Computed values

MoPt2Au (P4/mmm, tetragonal) was studied in HSE12s (remark: without LO-TO splitting), where its highest Γ-point phonon frequency equals 232 1/cm.
Within rSCAN, Rb2HgGeSe4 (I-42m, tetragonal) (-0.5% equibiaxial strain in (100)) is found to have a calculated smallest valence-to-conduction band gap at the same k-point of 2.095 eV.
Within DFT (r2SCAN), LiLu2NbO6 (R3) is found to have a minimum optical phonon frequency ω_min at the Γ point (imaginary modes negative) of 111.6 1/cm, a relative permittivity εr (electronic contribution, averaged over directions) of 4.022, a zero-frequency electronic refractive index (directional average) of 2.006 and a ne − no of -0.062.
Within MACE-MPA-0 (machine-learned potential), LaAgSi (I41md, tetragonal) is found to have a formation energy per atom of -0.5 eV/atom.
Within DFT (PBEsol), Sr2AgSi (Amm2, orthorhombic) is found to have a N(E) within ~0.2 eV of EF of 0.597 states/eV per atom, an average Fermi velocity of 3.310 10⁵ m/s, a Hill shear modulus of 18.75 GPa, a Hill Young's modulus EH of 48.17 GPa, a free-carrier plasma energy averaged over all directions of 2.779 eV and a direction-averaged ρλ of 25.90 10⁻¹⁶ Ω m².
CdSnGeZnO4 (Pm, monoclinic) was studied in DFT (r2SCAN), where its me* equals 0.29 m₀.
BeGaAlSe4 (I-4, tetragonal) (-1.6% equibiaxial strain in (001)) was studied in B3LYP+SOC, where its calculated smallest valence-to-conduction band gap at the same k-point equals 2.898 eV, its strain energy equals 3.054 meV/atom and its average in-plane stress (σxx + σyy)/2 (tensile > 0) equals -1.335 GPa.
Within optB88-vdW, rock-salt CaSe (Fm-3m) is found to have a calculated electronic band gap of 2.3 eV. As measured, it has a band gap of 3.85 eV.
Within hybrid DFT (HSE06), Cs2HfBr6 (P-3m1) is found to have a calculated electronic band gap of 4.4 eV.
NaAg3ZrTe4 (P-43m, cubic) was studied in DFT (PBEsol), where its directionally averaged hole effective mass (harmonic mean) equals 0.463 m₀, its Hill shear modulus equals 5.59 GPa, its Hill Young's modulus EH equals 15.86 GPa, its stiffness matrix element C11 equals 48.75 GPa and its stiffness matrix element C12 equals 24.71 GPa.
Within PET-OMat-S (machine-learned potential), Mn2CoPt9 (P-3m1, trigonal) (remark: not the ground state) is found to have a Hill shear modulus of 73.33 GPa, a Hill Young's modulus EH of 196.7 GPa, a stiffness matrix element C11 of 323.5 GPa, a stiffness matrix element C12 of 158.8 GPa, a stiffness matrix element C13 of 140.2 GPa and a stiffness matrix element C33 of 336.2 GPa.
W2RuNi (Pmm2, orthorhombic) (uniaxially strained by +2% along [001]) was studied in r2SCAN-L, where its volume equals 14 Å^3/atom.
Y2AsTe (R-3m, rhombohedral) was studied in DFT (PBEsol), where its formation energy per atom equals -1.6 eV/atom.
MoNiAl2 (Fm-3m, cubic) (+2% equibiaxial strain in (001)) was studied in EAM (force field) (remark: without LO-TO splitting), where its highest Γ-point phonon frequency equals 260 1/cm.
Within PET-OMAD-S (machine-learned potential), MgCdSeTe (R3m, rhombohedral) is found to have a formation energy per atom of -0.7 eV/atom.
Rb2ThAu2S4 (C2/m, monoclinic) was studied in mTASK, where its me* equals 0.64 m₀.
ordered GaP0.2Sb0.8 (I-4, tetragonal) was studied in DFT (r2SCAN), where its lattice constant a equals 9.465 angstrom, its c lattice constant equals 5.992 angstrom, its ρ_calc equals 5.361 g/cc and its average nearest-neighbor distance ⟨dNN⟩ equals 2.514 angstrom.
HfZr3Ga4Sb4 (I4mm, tetragonal) was studied in vdW-DF-cx, where its N(E) within ~0.4 eV of EF equals 0.643 states/eV per atom.
AgGaCl3Br (P1, triclinic) (uniaxially strained by +2% along [100]) was studied in hybrid DFT (HSE06), where its volume equals 34 Å^3/atom.
Within TPSS, ordered Na2Se0.5S0.5 (P4/mmm, tetragonal) is found to have a Na2Se–Na2S mixing energy (Fm-3m endmembers as reference) of 5.003 meV/atom.
CuAl (P6/mmm) was studied in hybrid DFT (HSE06), where its calculated electronic band gap equals 0.0 eV. When CuAl (C2/m) is measured, the band gap is 0 eV (metallic, no gap).
Within hybrid DFT (HSE06), Ag2CuAl3 (Pm, monoclinic) is found to have a volume of 16 Å^3/atom.
MoPd2 (R-3m, rhombohedral) was studied in DFT-LDA, where its N(E) within ~0.2 eV of EF equals 1.080 states/eV per atom and its average Fermi velocity equals 4.132 10⁵ m/s.
Within hybrid DFT (HSE06), TaTiRu4Rh2 (P4/mmm) is found to have a calculated electronic band gap of 0.0 eV.